[r²SCAN+rVV10] PtSeTe (P3m1): atomic volume = 22.7 A^3/atom
[r2SCAN meta-GGA] RuNi (No. 123), +3% uniaxial strain along [100]: atomic volume = 12.2 A^3/atom
[GGA-PBEsol] PdAuSn8 (No. 21), -1.5% biaxial strain in the (001) plane: atomic volume = 23.6 A^3/atom
[r²SCAN+SOC] K2TaNbO6 (P4/mmm), +4.5% uniaxial strain along [100]: atomic volume = 13.1 A^3/atom
[GGA-PBEsol] Y2GaAlO6 (No. 146): atomic volume = 10.6 A^3/atom
[GGA-PBEsol] alpha-LiFeO2-type lithium indate: atomic volume = 10.9 A^3/atom
[revPBE] Pb3SnS2Se2 (Pmmm): atomic volume = 28.9 A^3/atom
[GGA-PBEsol] MnP-type FeP (Pnma), -1% biaxial strain in the (001) plane (remark: not the ground state): atomic volume = 10.8 A^3/atom [measured: unstrained FeP (Pnma): volume = 11.80 Å³/atom (diffraction)]
[PET-MAD-S 1.6 (machine-learned potential)] ordered Ge0.5Si2.5N4 (No. 6), +1.5% biaxial strain in the (010) plane: atomic volume = 11.0 A^3/atom
[SevenNet-0 (machine-learned potential)] CaCu5-type YCo5, -0.75% uniaxial strain along [0001]: atomic volume = 13.8 A^3/atom [measured: unstrained YCo5 (P6/mmm): volume = 13.88 Å³/atom (diffraction)]
[PET-MAD-S 1.6+D3(BJ) (machine-learned potential)] Bi2S3 (R-3m): atomic volume = 26.0 A^3/atom [measured: Bi2S3 (Pnma): volume = 25.11 Å³/atom (diffraction)]
[GGA-PBE] Ti2VCo3Si3 (No. 38): atomic volume = 12.7 A^3/atom
[GGA-PBE] B2 VRu (Pm-3m): atomic volume = 13.5 A^3/atom [measured: volume = 13.50 Å³/atom (diffraction)]
[rigid-ion Morse (force field)] BaCaTi2O6 (No. 123): atomic volume = 12.1 A^3/atom
[DFT-LDA] KLaSn2O6 (No. 123), +1.5% biaxial strain in the (110) plane: atomic volume = 13.3 A^3/atom
[PBE+D3(BJ)] W3MoS6Se2 (Imm2): atomic volume = 18.0 A^3/atom
[r2SCAN meta-GGA] InGaBN3 (I4mm): atomic volume = 10.2 A^3/atom
[PET-OMAD-S (machine-learned potential)] GaScO3 (R3c), +1.6% uniaxial strain along [11-20]: atomic volume = 10.6 A^3/atom
[PET-OMat-S (machine-learned potential)] Hf2V (No. 164), at 1 GPa: atomic volume = 19.5 A^3/atom
[rev-vdW-DF2] Zn3GeO4 (No. 160), +1.5% biaxial strain in the (0001) plane: atomic volume = 12.7 A^3/atom
[SevenNet-0 (machine-learned potential)] ordered CdSe0.5S0.5 (No. 216): atomic volume = 28.1 A^3/atom
[GGA-PBEsol] Ru3RhN (No. 221): atomic volume = 12.3 A^3/atom
[PET-OMat-S (machine-learned potential)] Zr2Nb2CrC5 (No. 166): atomic volume = 11.5 A^3/atom
[GGA-PBE] Cs2SnBr2I4 (Imm2), -1.6% uniaxial strain along [001]: atomic volume = 45.7 A^3/atom
[GGA-PBEsol] orthorhombic TiNiSi, -1% biaxial strain in the (010) plane: atomic volume = 12.7 A^3/atom [measured: unstrained TiNiSi (Pnma): volume = 13.19 Å³/atom (diffraction)]
[PET-OMAD-S (machine-learned potential)] GaAlNP (No. 25), -1.5% uniaxial strain along [100]: atomic volume = 15.0 A^3/atom
[MACE-MPA-0 (machine-learned potential)] SnGe2SiO8 (No. 12), -1% uniaxial strain along [001]: atomic volume = 9.9 A^3/atom
[GGA-PBEsol] Sc2GaN3 (P-3m1), -0.5% biaxial strain in the (0001) plane: atomic volume = 10.5 A^3/atom
[GGA-PBEsol] ordered Ga0.75Al0.25As (No. 7): atomic volume = 23.0 A^3/atom
[GGA-PBEsol] TiVCr2C2 (No. 99): atomic volume = 10.2 A^3/atom
[GGA-PBE] Ag3Bi2PS6 (No. 164): atomic volume = 20.9 A^3/atom
[GGA-PBEsol] ordered AlP0.5Sb0.5 (No. 156), -3% uniaxial strain along [11-20]: atomic volume = 24.2 A^3/atom